{"formula": "tetragonal Ruddlesden-Popper Sr3Hf2O7", "sg": "I4/mmm", "xc": "DFT (PBE)", "magnetic moment [μB per atom]": 0.0}
{"formula": "B8 MnO", "xc": "r2SCAN+U", "largest atomic magnetic moment [μB]": 4.23, "magnetization [T]": 0.00, "energy of the lowest non-ferromagnetic order relative to the ferromagnetic state [meV per magnetic atom]": -129.5, "experimental value": "MnO (rhombohedrally distorted rocksalt, antiferromagnetic, Fm-3m): ordered moment = 4.55 μB (for Mn, 7.7 K, neutron powder diffraction)"}
{"formula": "3R-AgGaO2", "xc": "r2SCAN+rVV10", "crystallographic density D_x [g/cm³]": 7.35, "E_coh [eV per atom]": 4.44}
{"formula": "Ni3Si", "sg": "Fm-3m", "xc": "DFT (r2SCAN)", "crystallographic density D_x [g/cm³]": 8.09, "formation energy with respect to competing phases [meV atom⁻¹]": 82, "E_coh [eV per atom]": 5.01, "electronic density of states at the Fermi level N(E_F) [per eV per atom]": 0.63, "experimental value": "Ni3Si (cubic, Pm-3m): density = 7.9 g/cm³"}
{"formula": "KCuSc2Se4", "sg": "R3m", "xc": "mBJ", "calculated mBJ band gap [eV]": 1.10}
{"formula": "CsNiCrF6", "sg": "Imma", "xc": "a study of an altermagnet's splitting in HSE06 (with r2SCAN+U's k-mesh correction)", "HSE06-calculated average altermagnetic (AM) splitting of opposite-spin bands [eV]": 0.033}
{"formula": "(CNCl)3(CO2)", "sg": "Pmm2", "xc": "r2SCAN+D4", "formation energy from the elements [eV per atom]": -0.1}
{"formula": "Li2FeO3", "sg": "Fdd2", "xc": "DFT (r2SCAN)", "V/N [Å³/atom]": 8}
{"formula": "HfCo3Si2", "sg": "P6/mmm", "case": "no spin", "xc": "DFT (r2SCAN)", "crystallographic density D_x [g/cm³]": 9.17, "E_coh [eV per atom]": 5.54, "electronic density of states at the Fermi level N(E_F) [per eV per atom]": 0.418}
{"formula": "CsHgSbTe3", "sg": "P2_1/m", "xc": "r2SCAN+rVV10", "V/N [Å³/atom]": 38}
{"formula": "K3Cr4O8", "sg": "R-3m", "xc": "DFT (PBE)", "magnetic moment [μB per atom]": 0.7}
{"formula": "Li2MgPt3O8", "sg": "R-3m", "xc": "hybrid DFT (HSE06)", "calculated E_g (direct) [eV]": 3.23}